DFT results

Sc3InS6 in I41/amd by r2SCAN+rVV10, without spin-orbit coupling, over all directions -> me* 0.41 m_e
Zr3N2 in R-3c by r2SCAN meta-GGA -> net spin moment 0.00 Bohr magnetons per atom
GaMoO3 in C2/c by r2SCAN+U -> D_calc 5.46 g/cm³, decomposition energy (negative if stable) 92 meV/atom
TiNbO4 in Cmmm, wavelength: 633, thickness: 10 by DFT (PBEsol) -> polarised reflectance contrast ΔR at 633 nm 9 points, volume-normalized absorption cross-section of a small spherical particle in water, averaged over λ = 400–700 nm 1.3 μm² per μm³, volume-normalized absorption cross-section of a small spherical particle in water, averaged over λ = 700–1350 nm 24.8 μm² per μm³, avg. imaginary dielectric constant from band-to-band transitions (800–2500 nm) 2.1
Th4ZnGa3 in Amm2 by r2SCAN meta-GGA (remark: the magnetic order is undecided) -> maximum atomic magnetic moment μ_max 0.18 Bohr magnetons, magnetisation μ0M 0.00 T, Fermi-level spin polarization magnitude 0.00 %, ferromagnetic stabilization energy relative to the lowest competing magnetic order -4 meV per magnetic atom
AuInTe2 in C2/c by r2SCAN+rVV10 -> bulk modulus B0 23 GPa
Th3C2Br in P63/mmc by the bands' velocities (r2SCAN, with PBEsol's spin-orbit correction) -> r2SCAN plasma frequency 2.47 eV
CoNi4H in P2/m by r2SCAN meta-GGA -> net spin moment 0.69 Bohr magnetons per atom
Y2HfO5 in Cmcm by HSE06 hybrid DFT -> computed lowest direct bandgap 5.96 eV, computed band gap with SOC 5.82 eV, D_calc 5.87 g/cm³, decomposition energy (negative if stable) 30 meV/atom
CaLu2O4 in Pnma by strained cells' levels (r2SCAN, without spin-orbit coupling) -> deformation potential constant E1 for electrons 2.4 eV
LiNb2O5 in Cmcm by r2SCAN meta-GGA -> net spin moment 0.00 Bohr magnetons per atom
calcite-type GaBO3 in R-3c by r2SCANh, of the electrons alone, at long wavelengths -> birefringence magnitude 0.087, refraction index 1.831
Cd2SiO4 in R-3 by HSE06 hybrid DFT -> net spin moment 0.00 Bohr magnetons per atom
KBaPSe4 in Pnma by HSE06 hybrid DFT -> computed lowest direct bandgap 2.05 eV
La2PtCu3 in Imm2 by r2SCAN meta-GGA -> net spin moment 0.00 Bohr magnetons per atom
tetragonal chalcocite (Cu2S) by HSEsol -> volume per atom 14.4 Å³/atom; vs experiment: volume = 15.02 Å³/atom (diffraction)
La3B2N4(110) surface in Immm by r2SCAN meta-GGA -> E_vac − EF 2.18 eV
Th5Ge4Te in Immm by r2SCAN+rVV10, from the Fermi surface -> direction-averaged plasma frequency 3.13 eV
NiAuF6 in P-1 by r2SCAN meta-GGA -> modulus of elasticity in shear 26 GPa, Young's modulus 65 GPa
HfNb2P in Cmcm by r2SCAN meta-GGA -> net spin moment 0.00 Bohr magnetons per atom
La5Ni2Al3 in Cmcm, (010) surface, no spin by r2SCAN meta-GGA -> specific surface energy 0.91 J m⁻²
hexagonal HfB2 by the Boltzmann equation for a metal (r2SCAN, scaled by Ziman's formula, with PBEsol's spin-orbit correction) -> r2SCAN Ziman electron-phonon resistivity at 77 K, SOC-corrected where applicable 0.46 μΩ cm
ZnAl4As4Se in R3m by HSE06 hybrid DFT -> lattice thermal conductivity along the most conductive direction at room temperature from the Boltzmann transport equation with HSE06 27.55 W/m·K
Ca4Cu in C2/m by r2SCAN meta-GGA -> ΔEf 0.00 eV/atom